Compound & Space group & System & Method & Remark & Volume [Å³/atom] & experiment \\
\hline
H$_{3}$S$_{2}$ & P1 & - & r²SCAN+D3(BJ) & - & 15 & - \\
Ti$_{4}$InAlC$_{2}$ & P$\bar{6}$m2 & - & DFT-r2SCAN & - & 14 & - \\
rock-salt TaC & Fm$\bar{3}$m & +1.5% [110] uniaxial strain & DFT (LDA) & - & 11 & unstrained TaC (Fm-3m): volume = 11.04 Å³/atom (diffraction) \\
Ca$_{2}$ZnPtN & P4/mmm & - & PET-OMat-S (machine-learned potential) & - & 19 & - \\
NiSn & P6$_{3}$/mmc & - & DFT (LDA) & - & 16 & volume = 18.18 Å³/atom (diffraction) \\
LaYTa$_{2}$O$_{8}$ & P2 & +2.4% equibiaxial strain in (001) & DFT-PBEsol & - & 13 & - \\
Zr3S4Se2 & P31m & - & rVV10 & - & 24 & - \\
Mg2ZnCu2O5 & Imm2 & - & TM & doubtful: the cell isn't fully relaxed & 12 & - \\
Ir$_{2}$Cu$_{3}$ & C2/m & - & DFT-HSE06 & - & 13 & - \\
LaYO$_{4}$ & P1 & - & DFT-PBEsol & - & 14 & - \\
marcasite FeS2 & Pnnm & +0.75% biaxial strain in the (001) plane & DFT-r2SCAN & - & 14 & unstrained FeS2 (Pnnm): volume = 13.61 Å³/atom (diffraction) \\
MgMoRu2 & P4/mmm & - & DFT-r2SCAN & - & 15 & - \\
Zn$_{2}$Si$_{2}$P$_{3}$Sb & C2 & - & DFT-r2SCAN & - & 21 & - \\
δ-HfN & - & - & PET-OMAD-S (machine-learned potential) & - & 11 & volume = 11.53 Å³/atom (diffraction) \\
Rb$_{2}$NaInBr$_{4}$ & P2/m & - & DFT-PBEsol & - & 35 & - \\
In5Al3Sb8 & R3m & - & DFT-PBEsol & - & 32 & - \\